First-principles data

Cs2SnCl2At2 (space group I4/mmm), at 1 GPa by DFT (PBEsol) => m_e* 0.22 m_e
orthorhombic Ni4Rh3PdAs2P2 (space group #42) by DFT (PBEsol) => mean atomic volume 12.5 Å³/atom
orthorhombic Ta2O5 (space group #62) by DFT (PBEsol) => calculated E_g (direct) 2.759 eV; vs experimental value: Ta2O5 (Amm2): band gap = 4.0 eV (powder, diffuse reflectance)
monoclinic SnHfGe2O8 (space group #12) by DFT (PBEsol) => harmonic mean of the directional hole effective masses 1.491 m_e, polycrystalline shear modulus in the Voigt-Reuss-Hill approximation 109.8 GPa, polycrystalline Young's modulus (Hill) 282.4 GPa, isotropic Poisson ratio (VRH) 0.286, longitudinal sound velocity v_l (polycrystalline) 7.103 km s⁻¹
hexagonal In2Gd (space group #191) by HSE06 hybrid DFT => net spin moment 2.42 Bohr magnetons per atom
rhombohedral SiCl3 (space group #148), -2.4% biaxial strain in the (0001) plane, other dimensions held by HSE12 => calculated VBM–CBM gap 6.76 eV
VMoPtNi (space group Pmmm) by MS-PBEl => density of states N(E) averaged over approximately E_F ± 0.2 eV 0.874 states/eV per atom, mean magnitude of the group velocity on the Fermi surface 3.154 10⁵ m/s
Ni7Hg (space group Fm-3m) by DFT (PBEsol) (remark: doubtful) => net spin moment 0.39 Bohr magnetons per atom
orthorhombic Cu4Ag3Ni (space group #25) by EAM (force field) => polycrystalline shear modulus in the Voigt-Reuss-Hill approximation 25.59 GPa, polycrystalline Young's modulus (Hill) 71.44 GPa, isotropic Poisson ratio (VRH) 0.396, longitudinal sound velocity v_l (polycrystalline) 3.987 km s⁻¹, S-wave velocity of the polycrystalline material 1.656 km s⁻¹, Debye temperature (elastic) 230.6 K
rhombohedral WMoBa6O12 (space group #148), +2% biaxial strain in the (10-10) plane, other dimensions held by r2SCAN meta-GGA (remark: doubtful) => m_e* 1.73 m_e
hexagonal Ti3Hf3GeSi2 (space group #189) by PET-OMat-S (machine-learned potential) => C44 94.17 GPa, isotropic Poisson ratio (VRH) 0.277, longitudinal sound velocity v_l (polycrystalline) 5.203 km s⁻¹, S-wave velocity of the polycrystalline material 2.891 km s⁻¹, Debye temperature (elastic) 369.5 K
rhombohedral BiCo2MgO6 (space group #146), -2% biaxial strain in the (0001) plane by PET-OMAD-S (machine-learned potential) => mean atomic volume 9.8 Å³/atom
Sr4Al5Zn (space group Amm2) by r2SCAN meta-GGA => crystal density 3.101 g cm⁻³, average distance from each atom to its closest neighbor 2.950 Å, unit-cell parameter a 4.552 Å, c 28.46 Å
rhombohedral AlB4NP4 (space group #160), at 10 GPa by HSE06 hybrid DFT => calculated VBM–CBM gap 0.00 eV
cubic In2Sr6O (space group #225), +1% uniaxial strain along [111] by HSE12s => density of states N(E) averaged over approximately E_F ± 0.2 eV 1.047 states/eV per atom, total energy per atom referenced to zero strain 0.561 meV per atom, applied uniaxial stress (σ > 0 for tension) 0.542 GPa
tetragonal Cu2BaO2 (space group #141) by mBJ => calculated VBM–CBM gap 1.63 eV
Bi2Sb2STe5, sheet by DFT-LDA => calculated VBM–CBM gap 0.66 eV
tetragonal SbGaO2Se (space group #99), +0.75% biaxial strain in the (001) plane by HSE06+BSE => median photon energy of the optical transitions 4.588 eV
cubic IrHf (space group #221), on the lattice of TiIr by DFT (PBEsol) => density of states N(E) averaged over approximately E_F ± 0.2 eV 0.771 states/eV per atom, mean magnitude of the group velocity on the Fermi surface 6.870 10⁵ m/s
tetragonal SnNiMn2 (space group #123) by LDA+SOC => net spin moment 1.51 Bohr magnetons per atom; vs experimental value: SnNiMn2 (alloy, Fm-3m): saturation moment per atom = 0.7 μB (3 K, SQUID M(H) extrapolated from 7 T to zero field)
Pd4In2SnSb (space group Pm) by r2SCAN meta-GGA => formation energy -0.52 eV atom⁻¹
tetragonal SO3 (space group #114), at 4 GPa by DFT-LDA => calculated VBM–CBM gap 5.71 eV
cubic AlHgCoRh (space group #216), on the lattice of RhCoZnAl by MACE-MPA-0 (machine-learned potential) => polycrystalline shear modulus in the Voigt-Reuss-Hill approximation 56.90 GPa, polycrystalline Young's modulus (Hill) 162.1 GPa, C11 381.4 GPa, C12 343.7 GPa, C44 114.2 GPa, isotropic Poisson ratio (VRH) 0.424
CuInSn (space group Fmm2) by r2SCAN meta-GGA => mean atomic volume 21.4 Å³/atom